Simulation summary

* B2 MgAg (Pm-3m): revPBE second-order elastic constant C33 74.4 GPa, second-order elastic constant C44 45.5 GPa, second-order elastic constant C66 45.5 GPa; vs experiment: C44 51.7 GPa (beta', single crystal, 77 K)
* NaVSi2O6 pyroxene: r2SCAN0 second-order elastic constant C33 308 GPa, second-order elastic constant C44 74.8 GPa, second-order elastic constant C66 106 GPa
* half-Heusler TiNiSn (F-43m): OFR2 second-order elastic constant C33 250 GPa, second-order elastic constant C44 72.7 GPa, second-order elastic constant C66 72.7 GPa
* chalcopyrite ZnSnAs2 (I-42d): hybrid DFT (HSE06) second-order elastic constant C33 94.7 GPa, second-order elastic constant C44 46.4 GPa, second-order elastic constant C66 46.1 GPa
* zinc-blende InAs (No. 216): RPBE second-order elastic constant C33 65.4 GPa, second-order elastic constant C44 32.1 GPa, second-order elastic constant C66 32.1 GPa; vs experiment: C44 39.6 GPa
* rock-salt CsH: BEEF-vdW second-order elastic constant C33 19.9 GPa, second-order elastic constant C44 5.5 GPa, second-order elastic constant C66 5.5 GPa
* chalcopyrite CuGaTe2 (No. 122): r2SCANh second-order elastic constant C33 80.1 GPa, second-order elastic constant C44 38.5 GPa, second-order elastic constant C66 38.3 GPa
* Ca3Fe2Si3O12 garnet: optB88-vdW second-order elastic constant C33 260 GPa, second-order elastic constant C44 75.0 GPa, second-order elastic constant C66 75.0 GPa; vs experiment: C44 85 GPa (andradite, garnet, single crystal, 298 K, 96 mol% andradite)
* goslarite (ZnSO4·7H2O): HSE06+D3 second-order elastic constant C33 38.1 GPa, second-order elastic constant C44 12.8 GPa, second-order elastic constant C66 20.3 GPa
* filled skutterudite PrRu4P12: DFT (PBEsol) second-order elastic constant C33 318 GPa, second-order elastic constant C44 106 GPa, second-order elastic constant C66 106 GPa
* rock-salt RbF (No. 225): B3LYP second-order elastic constant C33 51.4 GPa, second-order elastic constant C44 11.2 GPa, second-order elastic constant C66 11.2 GPa; vs experiment: C44 9.52 GPa (NaCl structure, single crystal, adiabatic, extrapolated to 0 K)
* pyrochlore Yb2Ti2O7: hybrid DFT (HSE06) second-order elastic constant C33 381 GPa, second-order elastic constant C44 105 GPa, second-order elastic constant C66 105 GPa